DFT results

Ga4Se3S (Cm) by rVV10 -> compression modulus 32 GPa
Y2AlSnGe2 (C2/m) by PET-MAD-S 1.6 (machine-learned potential) -> heat of formation -0.66 eV per atom
rocksalt SnSb (Fm-3m), (001) surface, film thickness 15.2 Å by SevenNet-l3i5 (machine-learned potential) -> surface energy per unit area 0.23 J m⁻²
Ta3Mo3Al2C4 (P3m1) by DFT-r2SCAN -> electronic density of states near the Fermi level (within about 0.4 eV) 0.474 states/eV per atom
Sc2TaNbO8 (Immm) by DFT-PBEsol -> heat of formation -3.18 eV per atom
Sb2Se3 (Pnma), 2D sheet, number of layers: 1 by DFT (LDA) -> hole effective mass mh* harmonically averaged over directions 0.860 m_e
ordered InSe0.5S0.5 (P-3m1) by PBE+D3(BJ) -> calculated Eg (direct) 0.566 eV
Ga3As2Sb (I-4m2), (100) surface, film thickness 10.3 Å by HSEsol -> calculated electronic band gap 1.15 eV
Si2CGe (Pmm2), neutral silicon monovacancy (V_Si) (next to 4 Ge), supercell size: 32 atoms by DFT-PBEsol -> mean radial displacement of the defect's first coordination shell (positive outward) -0.434 Å, max. displacement of host atoms 0.564 Å
Sb4S4BrI3 (Pm) by PBEsol+D3 -> calculated largest Eg near the Fermi energy 1.410 eV, calculated E_LUMO − E_HOMO 1.410 eV
HfTaZr6Si8 (Pm) by DFT-r2SCAN (remark: doubtful: it includes the strain energy of another functional's geometry) -> heat of formation -0.88 eV per atom
CdSnP2 (R3m), (11-20) surface, film thickness 8.5 Å by PBEsol+D3(BJ) -> IP 5.15 eV
CuSnO2 (P4mm), gold at the copper position (Au_Cu), 1-in-8 replacement by optB88-vdW (remark: doubtful: it includes the strain energy of another functional's geometry) -> substitution energy E_sub 1.37 eV
HfTa2Si6 (C222) by DFT-r2SCAN -> cell parameter a 4.845 Å, b 8.337 Å, unit-cell edge length c 6.637 Å, crystal density 8.783 g/cc, ⟨dNN⟩ 2.585 Å, mean interatomic distance between hafnium and its 10 nearest neighbouring atoms 2.736 Å
TiAl3O6 (R3) by DFT-r2SCAN (remark: doubtful) -> electronic density of states near the Fermi level (within about 0.4 eV) 0.269 states/eV per atom, spin polarisation in the vicinity of the Fermi level 99.98 %
ordered SrTe0.75Se0.25 (Pm-3m) by DFT-PBEsol -> compression modulus 37 GPa
GeSi2N4 (Pm) by HSE06@PBE -> calculated largest Eg near the Fermi energy 5.106 eV, calculated E_LUMO − E_HOMO 5.106 eV
Heusler LuAu2In, aluminum at the indium position (Al_In), 1-in-8 replacement by DFT-r2SCAN -> cell parameter a 6.849 Å, average distance from the dopant site to its 8 nearest neighbors 2.792 Å, atomic volume change ΔΩ/Ω0 -0.895 %
KAgLi2Ta2Nb2O12 (R3) by DFT-PBE -> crystal density 6.023 g/cc, ⟨dNN⟩ 1.988 Å, cell parameter a 5.527 Å, unit-cell edge length c 28.16 Å, mean interatomic distance between silver and its 3 nearest neighbouring atoms 2.427 Å, mean interatomic distance between potassium and its 3 nearest neighbouring atoms 2.616 Å
PtSeTe (P3m1), (11-20) surface, 7.8 Å film by PW91 -> electronic density of states near the Fermi level (within about 0.2 eV) 0.657 states/eV per atom
WMo2 (P-3m1) by AM05 -> electronic density of states near the Fermi level (within about 0.4 eV) 0.618 states/eV per atom
Ta2O5 (Cmmm), (010) surface, film thickness 19.7 Å by DFT-PBEsol -> calculated Eg (direct) 1.897 eV; vs observed: bulk Ta2O5 (Amm2): band gap = 4.0 eV (powder, diffuse reflectance)
6R-TaS2, 2D sheet, 4 ML by DFT-PBE (remark: doubtful) -> electron work function 5.91 eV; vs observed: TaS2 (P63/mmc): work function = 5.6 eV
Al2NP (P3m1), (11-20) surface, film thickness 6.9 Å by DFT-HSE06 -> calculated Eg (direct) 2.418 eV
BaTaO3 (Pm-3m) by WC -> electronic density of states near the Fermi level (within about 0.4 eV) 0.233 states/eV per atom
K4ZnP2 (R-3m) by DFT-PBEsol -> volume per atom 33.2 Å3/atom; vs observed: volume = 34.53 Å³/atom (diffraction)
B2CTe (R3m), 2D sheet, 2 ML by optB86b-vdW (remark: doubtful) -> electron work function 4.46 eV
InAlPAs (Pmm2), neutral indium monovacancy (V_In), 32 atoms per supercell, pure elements as reference by DFT (LDA) -> defect formation energy 3.80 eV
β-GaAlO3 (C2/m), (100) surface, 5.9 Å film by DFT-PBE -> surface energy per unit area 0.58 J m⁻²
Ni2ZnGa (P4/mmm), (110) surface, 10.1 Å film by DFT-PBE (remark: doubtful: it includes the strain energy of another functional's geometry) -> surface energy per unit area 1.16 J m⁻²
layered perovskite LiLaTiO4, (100) surface, film thickness 3.8 Å by DFT-r2SCAN -> IP 6.11 eV
TaW (Cmmm), (100) surface, film thickness 9.6 Å by PW91 (remark: doubtful: it includes the strain energy of another functional's geometry) -> surface energy per unit area 3.44 J m⁻²